Task: estimate the HSE06@PBE result for a two-dimensional (2D) nanosheet of BiSbTe<sub>3</sub> (R3m) (1L) (remark: doubtful).
Answer: ionization potential 5.28 eV

Q: What does revPBE+D3(BJ) give for the (10-10) wurtzite germanium carbide surface (11.3-Å-thick slab passivated with hydrogen)?
A: The ionization potential is 4.33 eV.

Task: estimate the PBE+D3 result for the (0001) β-tin(IV) nitride surface (3.5 Å thick film).
Answer: ionization potential 6.05 eV
Measurements on Sn3N4 (Fd-3m) find an ionisation energy of 5.9 eV (film).

Q: What does PBE0@PBE give for the (100) CdO<sub>3</sub>Sn<sub>2</sub> surface (C2/m) (9.1 Å thick film)?
A: The ionization potential is 5.42 eV.

Q: What does PW91 give for a (110) thin film of Si<sub>2</sub>N<sub>2</sub>O (disilicon dinitride oxide) (slab thickness of about 9 Å)?
A: The ionization potential is 6.74 eV.

Q: What does DFT (LDA) give for the (11-20) ordered AlP<sub>0.5</sub>As<sub>0.5</sub> surface (R3m) (6.0 Å thick film)?
A: The ionization potential is 5.63 eV.

Task: estimate the HSE06@PBE result for the (11-20) surface of KO3Cl phase II (R3m) (8.6 Å film).
Answer: ionization potential 7.54 eV

Q: What does DFT (LDA) give for the (111) cubic argentous oxide surface (Pn-3m) (5.4 Å thick film)?
A: The ionization potential is 5.79 eV.

Task: estimate the rSCAN result for a two-dimensional (2D) nanosheet of ordered Sn<sub>0.25</sub>Ge<sub>0.75</sub>S<sub>0.375</sub>Se<sub>0.625</sub> (Pm) (1L).
Answer: ionization potential 4.89 eV

Q: What does DFT-PBE give for the (100) surface of YNbO4 (P21) (15.3 Å film)?
A: The ionization potential is 6.86 eV.

Task: estimate the DFT (LDA) result for a two-dimensional (2D) nanosheet of 4H-tin(IV) sulfide (4-layer) (remark: doubtful).
Answer: ionization potential 6.94 eV
As measured, SnS2 (P-3m1) has an ionisation energy of 6.54 eV.

Task: estimate the DFT-PBE result for the (11-20) AuInSe<sub>2</sub> surface (R3m) (6.5 Å thick film).
Answer: ionization potential 4.75 eV

Q: What does PBE+D3(BJ) give for a two-dimensional (2D) nanosheet of WSeS (tungsten sulfide selenide) (P-3m1) (2-layer)?
A: The ionization potential is 5.61 eV.

Task: estimate the HSE06@PBE result for a (001) thin film of PbSe (lead(II) selenide) (slab thickness of about 9 Å).
Answer: ionization potential 4.64 eV

Task: estimate the r2SCAN+rVV10 result for the (110) surface plane of altaite (lead(II) telluride) (13.7 Å thick film).
Answer: ionization potential 4.88 eV
Measurements on PbTe (Fm-3m) find an ionisation energy of 4.9 eV (photoemission threshold).

Q: What does r2SCAN+D4 give for a neutral sulfur-site vacancy (VS) (site 3 of 6) in a sheet of Bi<sub>3</sub>S<sub>6</sub>Sb (30 atoms/cell)?
A: The ionization potential is 5.34 eV.